r2SCAN+rVV10 predicts that PtTaSe4 (#12) has a crystal density of 8.380 g/cm3, an average nearest-neighbor distance of 2.551 angstrom, an a of 13.50 angstrom, a unit cell dimension b of 3.642 angstrom, a c-axis length of 6.288 angstrom and a conventional unit-cell parameter β of 117.5 degrees.
HSE06 hybrid DFT gives RbKPb2Sb2 (P3m1) a calculated Eg^dir of 0.803 eV and a direction-averaged hole mass mh (harmonic mean) of 0.310 m₀.
rSCAN predicts that Na2MgC2O6 (R-3) has a ΔEf of -2.09 eV/atom.
HISS predicts that MnPtCu2 (#123) has a density of states N(E) averaged over approximately EF ± 0.2 eV of 0.153 states/eV per atom, a degree of spin polarisation around EF of -1.98 % and a maximum local spin moment of 4.426 Bohr magnetons.
DFT (PBEsol) predicts that MgIn2HfO6 (#148) has a cell volume per atom of 12.4 Å3/atom.
HSE06+D3(BJ) gives C18H10Cl2O2S2 (P-1) (at 3 GPa) a calculated band gap Eg of 1.83 eV. Measurements on C18H10Cl2O2S2 (P-1) at ambient pressure find an optical gap of 2.08 eV (295 K, optical spectroscopy).
HLE17 gives SrCaO4 (C2) a calculated Eg^dir of 4.223 eV.
MACE-MPA-0+D3(BJ) (machine-learned potential) predicts that Na3ReO4 (#44) has a cell volume per atom of 15.9 Å3/atom.
r2SCAN meta-GGA gives Zr2TiCo3Cu6 (#69) ((001) biaxial strain, ε = +1.6%) an a of 5.096 angstrom, a unit cell dimension b of 8.352 angstrom, a c-axis length of 14.84 angstrom, a crystal density of 8.290 g/cm3, an average nearest-neighbor distance of 2.433 angstrom and a shortest center-to-vertex distance in the Ti coordination polyhedron of 2.375 angstrom.
DFT (PBEsol) gives CdGa4Sb4Se (Cm) (remark: doubtful: it relaxed to a cell whose proportions differ from the given one's by over 8%) a ΔEf of -0.20 eV/atom.
r2SCAN meta-GGA gives Zr2NiAu3 (#99) a crystal density of 13.03 g/cm3, an average nearest-neighbor distance of 2.785 angstrom, an a of 3.503 angstrom, a c-axis length of 8.640 angstrom and an average Ni-site bond length (10 nearest neighbors) of 2.818 angstrom.
HSE06 hybrid DFT gives Sc4FeSeS2 (P2/m) a calculated band gap Eg of 0.00 eV.